| Formula | Symmetry | Case | Theory | Remark | Result | expt. |
|---|---|---|---|---|---|---|
| cubic AgPtTa6 | No. 200 | - | DFT-PBEsol | doubtful: the average over energy may be far from the value at the Fermi level itself, and can even change the other way | density of states within about 0.2 eV of the Fermi level 1.113 states/eV per atom | - |
| D03 AlCu3 | - | - | optPBE-vdW | - | volume 12.7 Å³/atom | - |
| BaHfP2O8 | C2/m | +1.5% uniaxial strain along [001] | DD-PBE0+SOC | - | theoretical band gap 8.63 eV | - |
| tetragonal AlTi2Si | No. 123 | - | DFT-PBEsol | - | lowest optical phonon at the zone centre (negative if imaginary) 259.9 cm⁻¹ | - |
| orthorhombic CdRb2FCl3 | No. 71 | - | DFT-r2SCAN | - | mean electron effective mass 0.48 m_e | - |
| CaMgO2 | P3121 | - | DFT-r2SCAN | - | density 2.890 g/cm³; mean distance to the nearest neighbour 2.025 Å; lattice constant a 5.480 Å; lattice constant c 6.388 Å; mean distance from the Ca site to its 4 nearest neighbours 2.309 Å | - |
| K3ScCl6 | R-3 | +2.4% uniaxial strain along [0001], other dimensions held | DFT-r2SCAN | - | energy relative to the unstrained cell 1.228 meV/atom; uniaxial stress, positive in tension 0.536 GPa | - |
| Ag3AuAl | Cm | - | HISS | - | theoretical band gap 0.00 eV | - |
| C40 niobium disilicide | No. 180 | - | HISS | - | volume 14.3 Å³/atom | volume 14.60 Å³/atom (diffraction) |
| tetragonal CoZn2MnSe4 | No. 111 | +1.5% axial strain along [001] at fixed cross-section | AM05 | - | net magnetic moment 0.94 μB/atom | - |
| hexagonal Cu3Sc3SiGe2 | No. 189 | - | DFT-PBEsol | without LO-TO splitting | highest zone-center phonon frequency 312 cm-1 | - |
| orthorhombic AuIr3 | No. 65 | - | DFT-PBEsol | - | electron-phonon coupling constant λ 0.573; electrons' mean free path at 300 K 3.598 nm | - |
| orthorhombic Zr3MgN | No. 47 | at 4 GPa | MACE-MPA-0 (machine-learned potential) | - | volume 18.4 Å³/atom | - |
| Hf2ZrGa3 | Cmmm | +1.5% biaxial strain in the (001) plane | DFT-r2SCAN | - | density of states within about 0.2 eV of the Fermi level 0.618 states/eV per atom; energy relative to the unstrained cell 4.678 meV/atom; mean in-plane stress, positive in tension 2.631 GPa | - |
| RbCrS2 | R3m | -2% biaxial strain in the (10-10) plane | DFT (LDA) | - | largest spin moment on one atom 2.821 μB; energy relative to the unstrained cell 7.162 meV/atom; mean in-plane stress, positive in tension -2.926 GPa | - |
| tetragonal RhV2Si2 | No. 127 | - | PET-OMat-S (machine-learned potential) | - | formation energy -0.55 eV/atom | - |